{"compound": "ordered Sn0.125Si0.375Ge0.5", "space_group": "No. 38", "system": "+2.4% uniaxial deformation along [010]", "method": "HSE06", "calculated E_gap [eV]": 0.42}
{"compound": "trigonal Cs3Sb2Cl9", "space_group": "No. 150", "system": "-2.25% (11-20) biaxial strain", "method": "PBE0@PBE", "calculated E_gap [eV]": 3.73, "experiment": "unstrained Cs3Sb2Cl9 (P321): optical gap 2.86 eV (single crystal, 295 K, UV-vis absorption edge)"}
{"compound": "PbZrSr2O6", "space_group": "No. 38", "system": "cell parameters taken from Sr2ZrTiO6", "method": "PBE0", "calculated E_gap [eV]": 3.63}
{"compound": "Mn3Fe9Co4", "space_group": "Pmmm", "system": "+1.5% uniaxial strain along [001]", "method": "PBEsol", "calculated E_gap [eV]": 0.00}
{"compound": "InCuAg", "space_group": "No. 8", "system": "+2% (001) biaxial strain", "method": "PBEsol", "calculated E_gap [eV]": 0.00}
{"compound": "NiOs3Sb3As5", "space_group": "No. 6", "system": "-2% (001) biaxial strain", "method": "r²SCAN", "calculated E_gap [eV]": 0.00}
{"compound": "CoMn3N", "space_group": "No. 160", "method": "PBE", "calculated E_gap [eV]": 0.00}
{"compound": "ordered Sr0.5Ca0.5O", "space_group": "No. 187", "system": "-1% uniaxial deformation along [1-100]", "method": "PBE", "calculated E_gap [eV]": 3.14}
{"compound": "Pb3ZrTi2O9", "space_group": "Pmm2", "system": "-1% biaxial strain in the (001) plane", "method": "HSE06", "calculated E_gap [eV]": 3.36}
{"compound": "Al3As2Sb", "space_group": "No. 156", "system": "-1.5% uniaxial deformation along [1-100]", "method": "PBE0@PBE", "calculated E_gap [eV]": 1.66}
{"compound": "WTe2", "system": "isolated sheet, uniaxial ε = -3% along the shortest lattice translation", "method": "HSE06@PBE", "remark": "doubtful: the step to a band edge, which was taken from another method's bands, may not hold here", "calculated E_gap [eV]": 1.62}
{"compound": "Co3Ag2Cu", "space_group": "P3m1", "system": "-1.6% biaxial strain in the (0001) plane", "method": "PBE", "calculated E_gap [eV]": 0.00}
{"compound": "NiCo3Si4", "space_group": "No. 146", "system": "+3% (0001) biaxial strain", "method": "r²SCAN", "calculated E_gap [eV]": 0.00}
{"compound": "ordered In0.5Al0.5P", "space_group": "No. 115", "system": "+0.8% uniaxial deformation along [001]", "method": "HSE06@PBE", "calculated E_gap [eV]": 2.23, "experiment": "In0.5Al0.5P (alloy, F-43m): smallest direct gap 2.61 eV (film, 6e+17 carriers per cm³, p-type cladding layer in laser structure, photoreflectance)"}
{"compound": "ordered Ga0.25Al0.75As", "space_group": "No. 8", "system": "Cm atomic arrangement with 46% mixed pairs", "method": "PBEsol", "calculated E_gap [eV]": 1.34, "experiment": "Ga0.25Al0.75As (alloy, F-43m): band gap 2.0 eV (300 K, indirect, Schottky barrier photoresponse)"}
{"compound": "ordered ReSe0.75Te1.25", "space_group": "No. 6", "method": "r²SCAN+D3(BJ)", "calculated E_gap [eV]": 0.00}